First-principles data

Compound	Symmetry	Case	Method	Result	experimental value
Cs2LiGaI6 (cesium lithium gallium iodide)	P4/mmm	-	SevenNet-l3i5 (machine-learned potential)	lowest optical phonon frequency at Γ (imaginary shown as negative) -78.45 cm-1	-
W3S4Se2	-	sheet, +3% biaxial strain in its plane	PBEsol	average nearest-neighbor distance ⟨d_NN⟩ 2.444 angstrom; vertical distance between the top and bottom atoms 3.235 angstrom; shortest S–neighbor distance in the first coordination shell 2.408 angstrom; longest S bond length in the first coordination shell 2.429 angstrom	-
Ge3Si5	Cmm2	+1.6% strain along [010], no Poisson relaxation	GW (G0W0 from PBEsol)	theoretical lowest direct band-gap energy E_dir 0.745 eV	-
NdGa intermetallic	Cmcm	-1% (010) biaxial strain	PBE	length of lattice vector a 4.497 angstrom; b-axis length 11.41 angstrom; lattice constant c 4.147 angstrom; crystal density 6.677 g cm⁻³; average nearest-neighbor distance ⟨d_NN⟩ 2.892 angstrom; shortest Ga–neighbor distance in the first coordination shell 2.620 angstrom	NdGa (Cmcm): a = 4.435, b = 11.23, c = 4.182 Å (diffraction, on the paper's own axes)
WMo	Cmme	-	PBEsol	longest W bond length in the first coordination shell 2.736 angstrom	-
ε-HfH2	-	-	r²SCAN	B_0 158 GPa	-
Mo3C2P	R32	-	PET-OMat-S (machine-learned potential)	formation energy per atom -0.11 eV per atom	-
cubic TiPbO3	Pm-3m	-	PBE+U	theoretical lowest direct band-gap energy E_dir 2.025 eV	-